r²SCAN+SOC run on hafnium tantalum tungsten nitride Hf2TaWN2 (P4mm, #99) finished: formation energy from the elements = -0.5 eV atom⁻¹
PET-MAD-S 1.6 (machine-learned potential) run on potassium magnesium phosphide KMgP (P4/nmm, #129) finished: directionally averaged lattice thermal conductivity κ_L at room temperature = 4.619 W/m·K, 300 K lattice thermal conductivity (LTC) transverse to the c axis = 5.792 W/m·K, κ_L along the c axis at room temperature = 2.274 W/m·K, directionally averaged lattice thermal conductivity at room temperature without isotope scattering = 4.697 W/m·K
PBEsol run on HgZn2S3 (P3m1) finished: lowest Γ-point phonon frequency excluding acoustic modes (imaginary reported as negative) = 31.48 cm⁻¹
PBEsol run on Nb-W-Mo compound NbWMo2 (Fm-3m, #225) finished: elastic constant C44 = 99.48 GPa, Drude ħω_p (rms average over x, y and z) = 7.703 eV, direction-averaged ρλ = 7.047 10⁻¹⁶ Ω m², VRH Poisson's ratio = 0.305, polycrystalline longitudinal sound velocity = 5.909 km/s, isotropic aggregate V_S = 3.132 km/s
PBEsol run on fluorite-type LaH2, (001) plane strained biaxially by +1% finished: DOS near E_F (about ±0.2 eV) = 0.321 states/eV per atom, mean Fermi velocity ⟨v_F⟩ = 5.035 10⁵ m/s, Drude ħω_p (rms average over x, y and z) = 3.910 eV, Drude ħω_p (ab-plane component) = 3.867 eV, Drude plasma frequency for light polarized along c = 3.994 eV, direction-averaged ρλ = 16.90 10⁻¹⁶ Ω m² [measured: LaH2 (Fm-3m): plasma energy 3.88 eV (film, ellipsometry)]
PBEsol run on CuAu-ordered Ga2PAs, (001) plane strained biaxially by +1.5% finished: Voigt–Reuss–Hill shear modulus = 46.96 GPa, Hill-averaged Young's modulus = 115.7 GPa, elastic constant C11 = 140.1 GPa, elastic constant C12 = 24.25 GPa, elastic constant C13 = 51.67 GPa
PBEsol+D3(BJ) run on antiperovskite K3OI, P = 6 GPa finished: calculated band gap = 1.6 eV
PBE+D3(BJ) run on zincblende GaAs (F-43m, #216), (001) plane strained biaxially by +3% (remark: doubtful: so small a gap may close between the k-points) finished: calculated band gap = 0.1 eV [measured: unstrained GaAs (F-43m): band gap 1.43 eV (bulk)]
PBEsol run on ScAlN2 (R-3m) finished: a-axis length = 3.030 Å, c = 14.68 Å, calculated density = 4.268 g/cc, avg. NN distance r_NN = 2.109 Å, smallest first-neighbour distance of nitrogen = 2.083 Å, maximum distance from N to its first-shell neighbors = 2.189 Å
PET-OMAD-S (machine-learned potential) run on Cd4TeSe3 (P-43m, #215) finished: compression modulus = 48 GPa
PBEsol run on ZB InP finished: elastic constant C44 = 42.71 GPa, VRH Poisson's ratio = 0.293, empirical Vickers hardness estimate = 4.838 GPa, polycrystalline longitudinal sound velocity = 4.792 km/s, isotropic aggregate V_S = 2.594 km/s, θ_D from elastic constants = 293.1 K [measured: C44 45.6 GPa (298 K), Poisson's ratio 0.292 (isotropic average of measured elastic constants), nanoindentation hardness 5.1 GPa, longitudinal speed of sound 5.13 km/s, transverse speed of sound 3.1 km/s, Debye temperature 321 K (zincblende, 0 K)]
PBE0 run on BN (P-6m2, #187) finished: calculated band gap = 6.4 eV [measured: optical gap 6.04 eV (deep-UV cryogenic micro-photoluminescence of the exciton)]
PBEsol run on MoRu5 (P-6m2) finished: a-axis length = 2.708 Å, c = 12.90 Å, calculated density = 12.19 g/cc, avg. NN distance r_NN = 2.644 Å
r2SCAN run on Ti2CS MAX phase, (0001) plane strained biaxially by -2% finished: average volume per atom = 12 A^3/atom [measured: unstrained Ti2CS (P63/mmc): volume 12.49 Å³/atom (diffraction)]
PBEsol run on GeC (R-3m, #166) finished: compression modulus = 163 GPa
LDA run on KNa2CuO2 (I4mm), at 12 GPa (remark: doubtful) finished: hole effective mass (harmonic mean over directions) = 2.138 m_0
MACE-MPA-0 (machine-learned potential) run on GaBAsSb (R3m, #160) finished: compression modulus = 72 GPa
PBEsol run on lead tin selenide Pb2SnSe3 (I4/mmm, #139) finished: average volume per atom = 28 A^3/atom
PBE run on fcc Pd, P = 6 GPa finished: DOS near E_F (about ±0.2 eV) = 2.034 states/eV per atom, mean Fermi velocity ⟨v_F⟩ = 3.043 10⁵ m/s
PET-OMAD-S (machine-learned potential) run on hafnium molybdenum silicide HfMoSi (P3m1, #156) finished: formation energy from the elements = -0.1 eV atom⁻¹
r2SCAN run on calcite-type ScBO3 (R-3c, #167) finished: hole effective mass (harmonic mean over directions) = 1.744 m_0
PBEsol run on B2 TiOs (Pm-3m, #221) finished: average volume per atom = 14 A^3/atom [measured: volume 14.61 Å³/atom (diffraction)]
PBE run on La4Sb3P (Pm-3m) finished: formation energy from the elements = -1.3 eV atom⁻¹
PBEsol+D3 run on mercury aluminum sulfide HgAl2S4 (Fd-3m, #227) finished: calculated min. direct gap = 1.464 eV